First-principles data

| Crystal | Symmetry | Case | Functional | Remark | Result | experiment |
|---|---|---|---|---|---|---|
| Zr2HfTiGe4Si4 | C2 | - | MS2 | doubtful: it includes the strain energy of another functional's geometry | formation energy from the elements -0.49 eV/atom | - |
| TaRu₃ intermetallic | Pm3̄m | - | r²SCAN | - | a 3.877 Å | - |
| GaAl4As5 | Imm2 | (100) surface, 8.0 Å film | GGA-PBEsol | - | E_vac − E_CBM 4.24 eV | - |
| Al₅P₃As₂ | R3m | (112̄0) slab, 7.9 Å film | GGA-PBE | - | specific surface energy 0.78 J/m2 | - |
| LiCu₂P₂ (lithium copper phosphide) | I4/mmm | - | SevenNet-l3i5 (machine-learned potential) | - | average volume per atom 14.4 A^3/atom | volume = 14.43 Å³/atom (diffraction) |
| ZrNiGe2 | Pmn21 | (100) surface, 7.9 Å film | DFT-LDA | - | specific surface energy 1.54 J/m2 | - |
| gamma-aluminum hydride | - | (010) slab, 7.3 Å film | PBEsol+D3(BJ) | doubtful: the cells may differ in a second way, such as a distortion that only some of them made, so their differences needn't come from the stated change | E_vac − E_CBM 4.57 eV | - |
| hcp ruthenium | - | (0001) slab, 12.7 Å film | r2SCAN+SOC | - | WF 5.02 eV | work function = 5.4 eV ((0001) face) |
| CuPt-ordered InAlP₂ | R3m | germanium substituting for phosphorus (next to 1 Al and 3 In), under -2.4% of biaxial strain in the (0001) plane ({111} on the underlying cubic axes), 25% Ge | GGA-PBE | doubtful | total spin moment per cell 0.306 Bohr magnetons; largest local magnetic moment (spin contribution) 0.184 Bohr magnetons | - |
| LaMnSi2 | Cmcm | under -1% of biaxial strain in the (010) plane | GGA-PBEsol | - | a 4.066 Å; lattice constant b 17.67 Å; c-axis lattice parameter 3.952 Å | LaMnSi2 (Cmcm): a = 4.191, b = 17.68, c = 4.073 Å (293 K, diffraction, on the paper's own axes) |
| PdNiSi₂ (palladium nickel silicide) | Pmn2₁ | (010) slab, 16.1 Å film | GGA-PBEsol | - | density of states within about 0.2 eV of the Fermi energy 0.402 states/eV per atom | - |
| Cu₂CdSnTe₄ (copper cadmium tin telluride) | I4̄2m | palladium substituting for copper, 1 in 8 | GGA-PBEsol | - | substitutional energy 0.08 eV | - |
| In₂SeS | Pmn2₁ | (100) slab, 6.1 Å film | DFT-LDA | - | E_vac − E_CBM 4.83 eV | - |
| Ga4TeSeS2 | P3m1 | - | optB88-vdW | - | theoretical widest gap in the density of states around EF 0.298 eV; theoretical HOMO-LUMO energy gap ΔEHL 0.298 eV | - |
| Al₃PAs₂ | Imm2 | (010) slab, 12.0 Å film | GGA-PBE | - | specific surface energy 0.71 J/m2 | - |
| ZrSnSe4 | - | sheet | GGA-PBE | - | density of states within about 0.4 eV of the Fermi energy 0.236 states/eV per atom | - |
| Ti₂CN | P4/mmm | - | vdW-DF2 | - | density of states within about 0.4 eV of the Fermi energy 0.307 states/eV per atom | - |
| SnGeSSe | - | atomically thin sheet | GGA-PBE | - | theoretical band gap 1.40 eV | - |
| sodium bismuth sulfide | Fdd2 | (100) slab, 8.1 Å film | HSE03 | - | theoretical lowest direct band-gap energy E_dir 2.441 eV | NaBiS2 (alloy, Fm-3m): band gap = 1.4 eV (nanostructure, optical absorption) |
| ScInO₃ (scandium indium oxide) | C2/m | - | DFT-LDA | - | theoretical band gap 2.72 eV | - |
| zircon (ZrSiO₄) | - | (110) slab, 9.4 Å film | r²SCAN | - | mean distance to the closest neighbouring atom 1.715 Å; height difference between the highest and lowest nuclei in the film 8.890 Å; smallest interatomic separation 1.619 Å | - |
| TaSn₃Se₈ (tantalum tin selenide) | C2/m | atomically thin sheet, 2 layers | DFT-LDA | - | theoretical band gap 0.00 eV | - |
| cubic perovskite barium zirconate | - | - | r2SCAN+rVV10 | - | theoretical widest gap in the density of states around EF 3.720 eV; theoretical HOMO-LUMO energy gap ΔEHL 3.720 eV | band gap = 5.1 eV (powder, UV-vis diffuse reflectance) |
| Cd6S3TeSe2 | P31m | - | r²SCAN | - | direction-averaged hole mass mh (harmonic mean) 0.299 m_e | - |